ordered Rb0.5K0.5TlS (space group Pm) by DFT (r2SCAN) → volume 33.3 Å³/atom
ordered Hg0.75Mg0.25S0.5Se0.5 (space group Cmm2) by WC (remark: doubtful: the gap is so narrow that the bands may be crossed or inverted) → theoretical smallest direct gap 0.027 eV
BiAsO4 (space group I41/a), -1.5% biaxial strain in the (110) plane by vdW-DF3-opt2 → theoretical smallest direct gap 3.124 eV
Ag2NaCl3 (space group I4/mmm) by DFT (r2SCAN) → volume 21.5 Å³/atom
BaSrLa2I10 (space group C2) by B3LYP (remark: doubtful: it includes the strain energy of another functional's geometry) → energy of mixing from BaLaI5 and SrLaI5 in the C2/c structure 1.254 meV/atom
thortveitite (Sc2Si2O7) (space group C2/m) by DFT-PBEsol → shear modulus (Hill average) 72.49 GPa, Young's modulus (Hill average) 190.0 GPa, Poisson's ratio (Hill average) 0.311, longitudinal speed of sound in a polycrystal 8.828 km/s, transverse speed of sound in a polycrystal 4.626 km/s, elastic Debye temperature 682.5 K; vs measured: Young's modulus = 229 GPa (beta (type C), ceramic, 300 K, nanoindentation)
ordered Sn0.5Ge0.5Se0.5Te0.5 (space group P2_1/m), -1% uniaxial strain parallel to [010] by r2SCAN+rVV10 → longest distance from Te to its first shell of neighbours 2.911 Å, mean transverse strain 0.444 %
NbCr3C4 (space group Pm-3m) by HISS → density of states within about 0.4 eV of the Fermi level 0.155 states/eV per atom, spin polarisation near the Fermi level 73.46 %, shear modulus (Hill average) 179.9 GPa, Young's modulus (Hill average) 441.4 GPa, highest zone-centre vibration of the computed cell 653.1 cm⁻¹, largest spin moment on one atom 2.614 μB